DFT results

KAgBr2 (P-3m1), (10-10) surface, 11.0 Å film by HSE06@PBE -> electron affinity (EA) 3.0 eV
BiSbTe3 (R3m), sheet, 1 layer by DFT-LDA -> electron affinity (EA) 4.6 eV
galena (PbS), (001) surface, 5.9 Å film by HSE06@PBE -> electron affinity (EA) 2.6 eV [experimental value: PbS (Fm-3m): electron affinity 4.6 eV (300 K)]
MgSiN2 (R3m), (11-20) surface, 7.7 Å film by PBE+D3(BJ) -> electron affinity (EA) 3.3 eV
brookite TiO2 (Pbca), (010) surface, 9.2 Å film by GGA-PBEsol -> electron affinity (EA) 5.3 eV [experimental value: TiO2 (rutile, P42/mnm): electron affinity 4 eV (single crystal, derived from Au barrier height, assuming effective mass 9 m0, Au Schottky barrier)]
Ge₃Sb₆Se₂STe₉, 2D sheet by DFT-LDA (remark: doubtful) -> electron affinity (EA) 4.9 eV
BiSbSeTe₂ (R3m), 2D sheet, 1 layer by HSE06@PBE (remark: doubtful) -> electron affinity (EA) 4.1 eV
SrTe, (001) thin film, about 13 Å thick, with Ca for the outermost Sr by LAK -> electron affinity (EA) 2.8 eV
SnSSe (P3m1), 2D sheet, 2 layers by PBE+D3 -> electron affinity (EA) 5.5 eV
KLuF₄(112̄0) (R3̄m), 5.9 Å film by GGA-PBEsol -> electron affinity (EA) 2.0 eV
CuYOS(112̄0) (R3m), 7.6 Å film by WC -> electron affinity (EA) 2.4 eV
ordered In₀.₄Al₀.₆P₀.₄As₀.₆(112̄0) (R3m), 8.2 Å film by PBE+D3(BJ) -> electron affinity (EA) 4.1 eV
Pb₃SSeTe(110) (I4mm), 9.3 Å film by GGA-PBE -> electron affinity (EA) 3.7 eV
B1 PbTe(110), 9.1 Å film by revPBE -> electron affinity (EA) 3.8 eV [experimental value: PbTe (cubic, Fm-3m): electron affinity 4.6 eV (298 K)]
ordered Hg₀.₅Zn₀.₅Te(112̄0) (R3m), 6.7 Å film by GGA-PBEsol -> electron affinity (EA) 4.0 eV
ordered Cs₀.₅Rb₀.₅AuSe, (010) thin film, about 11 Å thick (on the ordered crystal's own axes) by RPBE -> electron affinity (EA) 2.3 eV
PbTiBr6 (R3), sheet, 4 layers by PBE+D3(BJ) (remark: doubtful) -> electron affinity (EA) 5.6 eV
wurtzite BP(101̄0), 8.3 Å film by DFT-LDA -> electron affinity (EA) 4.7 eV
BiSeI(010) (Pnma), 4.2 Å film by HSE06 hybrid DFT -> electron affinity (EA) 3.8 eV [experimental value: BiSeI (Pnma): electron affinity 4.1 eV (film, UPS ionisation energy minus the measured optical gap)]
1T-HfSe₂ (P3̄m1), 2D sheet, 1 layer by r²SCAN+rVV10 -> electron affinity (EA) 5.0 eV
beta-GaSe (P63/mmc), sheet, 2 layers by r2SCAN meta-GGA -> electron affinity (EA) 3.7 eV [experimental value: GaSe (phase not stated): electron affinity 3.35 eV]
YSc₂InN₄(100) (I4/mmm), 7.0 Å film by r2SCAN meta-GGA -> electron affinity (EA) 2.4 eV
ZnHgSTe (R3m), (11-20) surface, 4.3 Å film by GGA-PBE -> electron affinity (EA) 3.9 eV
PbO, sheet by MS2 -> electron affinity (EA) 2.2 eV
zinc-blende AlP(110), 7.7 Å film by DFT-LDA -> electron affinity (EA) 4.5 eV
ordered CrCl₁.₅Br₁.₅, 2D sheet by DFT-LDA (remark: doubtful) -> electron affinity (EA) 4.7 eV
1T-HfS2 (P-3m1), sheet, 2 layers by optB86b-vdW -> electron affinity (EA) 5.3 eV
ordered Mg₀.₅Cd₀.₅S, (112̄0) thin film, about 8 Å thick ({110} on the underlying cubic axes), with Se for the outermost S by r2SCAN meta-GGA -> electron affinity (EA) 3.7 eV
ordered GeS₀.₂Te₀.₈(010) (Cm), 4.1 Å film by GGA-PBEsol -> electron affinity (EA) 4.0 eV
InGaAlSb₃(010) (Imm2), 8.9 Å film by HSE06@PBE -> electron affinity (EA) 3.7 eV
ordered CuIn₀.₅Ga₀.₅O₂(112̄0) (P3̄m1), 7.8 Å film by GGA-PBEsol -> electron affinity (EA) 4.3 eV
ordered Hg₀.₅Zn₀.₅F₂(100) (Cmmm), 10.5 Å film by PBEsol+D3(BJ) -> electron affinity (EA) 5.7 eV